Calculated properties

Task: estimate the DFT (PBEsol) result for Zr<sub>3</sub>La in P-6m2.
Answer: elastic Debye temperature 215.8 K

Q: What does DFT (PBEsol) give for Au2AlBSe4 in I-4?
A: The calculated smallest direct gap is 0.261 eV.

Task: estimate the r2SCAN-L result for Mg<sub>2</sub>GeO<sub>4</sub> in Fd-3m (uniaxial [001] strain of +1.2%).
Answer: volume 10.1 Å³/atom
In the lab, unstrained Mg2GeO4 (Fd-3m) shows a volume of 10.01 Å³/atom (diffraction).

Task: estimate the HSE06 hybrid DFT result for L12 Ru<sub>3</sub>Nb in Pm-3m.
Answer: calculated band gap 0.00 eV
When Ru3Nb (phase not stated) is measured, the band gap is 0 eV (a metal, no gap).

Q: What does DFT-LDA give for In<sub>4</sub>As<sub>3</sub>Bi in P-43m?
A: The formation energy is -0.12 eV/atom.

Task: estimate the BEEF-vdW result for ordered Ti<sub>0.8</sub>Zr<sub>0.2</sub> in I4/m.
Answer: volume 18.5 Å³/atom

Q: What does optB88-vdW give for monoclinic InSe (shear strain of +1.12% between the [010] and [100] directions)?
A: The energy relative to the unstrained cell is 0.226 meV/atom and the shear stress is 0.231 GPa.

Q: What does HSE06 hybrid DFT give for Cd<sub>2</sub>PbSnSeTe<sub>3</sub> in Pm?
A: The lattice constant a is 7.692 Å, the lattice constant b is 4.435 Å, the lattice constant c is 8.452 Å, the density is 6.108 g/cm³, the mean distance to the nearest neighbour is 2.831 Å and the β of the conventional cell is 107.3 °.

Task: estimate the r2SCAN-L result for Be2Si2PAs3 in C2.
Answer: electron effective mass 0.45 m_e

Q: What does HSE06 hybrid DFT give for NbVMo2 in P4/mmm?
A: The calculated band gap is 0.00 eV.

Q: What does r2SCAN meta-GGA give for ordered Sr<sub>0.5</sub>Ca<sub>0.5</sub> in R-3m (in the unit cell of BaCa)?
A: The density of states within about 0.2 eV of the Fermi level is 1.280 states/eV per atom, the mean Fermi velocity is 4.056 10⁵ m/s, the Drude plasma energy (mean over directions) is 4.123 eV, the Drude plasma energy (in the basal plane) is 4.173 eV, the Drude plasma energy (along c) is 4.019 eV and the resistivity times mean free path, ρλ (mean over directions) is 14.02 10⁻¹⁶ Ω m².

Q: What does DFT (PBEsol) give for AlZnCa<sub>4</sub> in P4/mmm?
A: The bulk modulus is 27 GPa.

Task: estimate the r2SCAN meta-GGA result for Li<sub>4</sub>OBr<sub>2</sub> in I4/mmm (uniaxial [110] strain of +0.75%).
Answer: energy relative to the unstrained cell 0.173 meV/atom and uniaxial stress, positive in tension 0.489 GPa

Q: What does rMGGAC give for SnSi<sub>5</sub> in I-4m2 (uniaxial [110] strain of +1.2%)?
A: The calculated smallest direct gap is 0.739 eV.

Task: estimate the PET-MAD-S 1.6 (machine-learned potential) result for PtTiSi in F-43m (biaxial ε<sub>∥</sub> = -0.5%, (001) plane).
Answer: mean lattice thermal conductivity at 300 K 38.41 W/(m K), lattice thermal conductivity across the c axis at 300 K 37.95 W/(m K), lattice thermal conductivity along the c axis at 300 K 39.33 W/(m K) and mean lattice thermal conductivity at 300 K with a single isotope of each element 39.82 W/(m K)

Q: What does AFQMC give for PbSrSe<sub>2</sub> in P4/mmm?
A: The cohesive energy is 4.055 eV/atom.

Task: estimate the DFT (PBEsol) result for Al<sub>2</sub>S<sub>2</sub>Te in I4<sub>1</sub>md.
Answer: elastic Debye temperature 279.1 K

Q: What does PBEsol+U give for CsRbK₂ZnP₂ in No. 160?
A: The volume is 36.4 Å³/atom.

Q: What does DFT-LDA give for Zn<sub>3</sub>Au<sub>2</sub>IrZr<sub>3</sub> in P-62m?
A: The formation energy is -0.55 eV/atom.

Q: What does r2SCAN+rVV10 give for Ga<sub>2</sub>NiPtCa in I-4m2?
A: The volume is 17.3 Å³/atom.

Task: estimate the r2SCAN meta-GGA result for InYFr<sub>2</sub>I<sub>6</sub> in Fm-3m.
Answer: mean electronic relative permittivity 3.873, long-wavelength refractive index (mean over directions) 1.968 and birefringence (extraordinary less ordinary index) 0.000

Task: estimate the HLE17 result for AlBP<sub>2</sub> in R3m ([0001] axis strained by +2%, remaining dimensions unchanged).
Answer: calculated smallest direct gap 1.932 eV

Task: estimate the DFT (PBEsol) result for MgRhCuSn in F-43m.
Answer: bulk modulus 129 GPa

Q: What does r2SCAN meta-GGA give for PtRb<sub>2</sub>Se<sub>2</sub> in Immm (biaxial ε<sub>∥</sub> = +2.4%, (100) plane)?
A: The lattice constant a is 3.768 Å, the lattice constant b is 7.823 Å, the lattice constant c is 10.42 Å, the density is 5.665 g/cm³, the mean distance to the nearest neighbour is 2.915 Å and the shortest distance from Pt to its first shell of neighbours is 2.498 Å.

Task: estimate the DFT (PBEsol) result for MgLaZnIn2 in I4mm.
Answer: elastic constant C33 78.03 GPa, elastic constant C44 42.88 GPa, Drude plasma energy (mean over directions) 3.826 eV, Drude plasma energy (in the basal plane) 4.366 eV, Drude plasma energy (along c) 2.404 eV and resistivity times mean free path, ρλ (mean over directions) 24.28 10⁻¹⁶ Ω m²

Task: estimate the HSE06 hybrid DFT result for Zn<sub>3</sub>Hf in Pm-3m.
Answer: lowest optical phonon at the zone centre (negative if imaginary) 114.1 cm⁻¹

Task: estimate the DFT-LDA result for LiNbO2 in P63/mmc (+2.4% biaxial strain in the (11-20) plane).
Answer: energy relative to the unstrained cell 11.79 meV/atom and mean in-plane stress, positive in tension 8.146 GPa

Q: What does DFT (PBEsol) give for ordered CaMgAu<sub>2</sub>Al<sub>0.5</sub>Ga<sub>0.5</sub> in C222 (ε<sub>biax</sub> = -4.5% in the (010) plane, all other strains zero) (remark: without LO-TO splitting)?
A: The highest zone-center phonon is 377 cm-1.

Q: What does DFT (PBEsol) give for SnInPdBa in R3m?
A: The resistivity times mean free path, ρλ (mean over directions) is 18.45 10⁻¹⁶ Ω m², the resistivity times mean free path, ρλ (in the basal plane) is 16.72 10⁻¹⁶ Ω m², the resistivity times mean free path, ρλ (along c) is 23.28 10⁻¹⁶ Ω m², the Poisson's ratio (Hill average) is 0.315, the longitudinal speed of sound in a polycrystal is 3.388 km/s and the transverse speed of sound in a polycrystal is 1.759 km/s.

Task: estimate the r2SCAN meta-GGA result for wurtzite BP ([0001] axis strained by +1.6%, remaining dimensions unchanged).
Answer: mean distance to the nearest neighbour 1.962 Å, shortest distance from B to its first shell of neighbours 1.962 Å and longest distance from B to its first shell of neighbours 2.007 Å

Task: estimate the EAM (force field) result for Al<sub>9</sub>CuTi<sub>2</sub> in P-3m1.
Answer: elastic constant C44 26.09 GPa, Poisson's ratio (Hill average) 0.319, longitudinal speed of sound in a polycrystal 5.700 km/s, transverse speed of sound in a polycrystal 2.938 km/s and elastic Debye temperature 384.7 K

Task: estimate the r2SCAN meta-GGA result for ZnAg<sub>2</sub>SiTe<sub>4</sub> in I-4.
Answer: density 5.693 g/cm³, mean distance to the nearest neighbour 2.617 Å, lattice constant a 6.334 Å, lattice constant c 11.92 Å and mean distance from the Si site to its 4 nearest neighbours 2.541 Å